compound & space group & system & experimental value & theory & remark & highest zone-center phonon [cm⁻¹] \\
\hline
Mn2SnSe4 & Cmmm & - & - & MACE-MPA-0 (machine-learned potential) & without LO-TO splitting & 205 \\
SiO2 & C2 & - & SiO2 (P42/mnm): highest zone-centre phonon 966.2 cm⁻¹ (Raman) & Tersoff (force field) & without LO-TO splitting & 1238 \\
Ag2ZnSiO4 & Pc & +1% uniaxial strain along [001] & - & PET-MAD-S 1.6 (machine-learned potential) & without LO-TO splitting & 905 \\
NiPdGe & P4/nmm & +0.5% [110] uniaxial strain & - & PBEsol & without LO-TO splitting & 298 \\
CsSrCO3F & P-6m2 & - & - & r2SCAN & without LO-TO splitting & 1446 \\
HfPdAl2 & P4/mmm & - & - & N12 & without LO-TO splitting & 369 \\
CaCuSn & P4/nmm & - & - & HISS & without LO-TO splitting & 194 \\
AlGaInN$_3$ & Cm & - & - & r2SCAN & without LO-TO splitting & 706 \\
CdBe$_4$Te$_5$ & I$\bar{4}$m2 & +1.6% [001] uniaxial strain & - & PBEsol & without LO-TO splitting & 515 \\
ZnRb$_2$GeTe$_4$ & I$\bar{4}$2m & - & - & PBEsol & without LO-TO splitting & 228 \\
Sc2S & P4/nmm & - & - & HSE06 & without LO-TO splitting & 351 \\
Hg$_2$Mg$_2$SeTe$_3$ & P$\bar{4}$m2 & - & - & r2SCAN & without LO-TO splitting & 283 \\
PbSnBa$_2$O$_6$ & C2/m & -2% [100] uniaxial strain & - & r2SCAN & without LO-TO splitting & 703 \\
PbNb$_2$C & P6$_3$/mmc & at the lattice parameters of Nb$_2$GaC & - & PBEsol & without LO-TO splitting & 740 \\
Co$_3$ScB & Pm$\bar{3}$m & - & - & MACE-MPA-0 (machine-learned potential) & without LO-TO splitting & 630 \\
SnGaCuSe$_4$ & I$\bar{4}$ & - & - & PET-OMat-S (machine-learned potential) & without LO-TO splitting & 227 \\